Calculated properties

| Formula | Symmetry | Case | Theory | Result | expt. |
|---|---|---|---|---|---|
| ordered Zr₀.₅Ti₀.₅C | P4/mmm | (1+1) SL | WC | volume 11.5 Å³/atom | - |
| TaVC2 | P-3m1 | - | PBEsol | volume 10.4 Å³/atom | - |
| ordered Mg₀.₅Zn₀.₅Se | P4̄m2 | - | PBEsol | volume 24.2 Å³/atom | - |
| N₂SiZn | R3m | -1.5% equibiaxial strain in (0001) | HSE06@PBE | calculated smallest direct gap 2.273 eV | - |
| ordered AlP₀.₅As₀.₅ | R3̄m | - | r2SCAN | bulk modulus 99 GPa | - |
| Ru2AlSi | P4/mmm | 1 + 1 superlattice | r2SCAN | resistivity from phonons at 300 K (in the basal plane) 5.499 μΩ cm; resistivity from phonons at 300 K (along c) 6.262 μΩ cm; electron-phonon coupling constant λ 0.233; electrons' mean free path at 300 K 18.63 nm | - |
| Ruddlesden-Popper Ba2SnO4 | I4/mmm | +0.8% uniaxial strain along [001] | rigid-ion Morse (force field) | volume 16.4 Å³/atom | unstrained Ba2SnO4 (I4/mmm): volume 16.17 Å³/atom (diffraction) |
| face-centered cubic Sr | - | - | AM05 | volume 47.7 Å³/atom | volume 56.32 Å³/atom (diffraction) |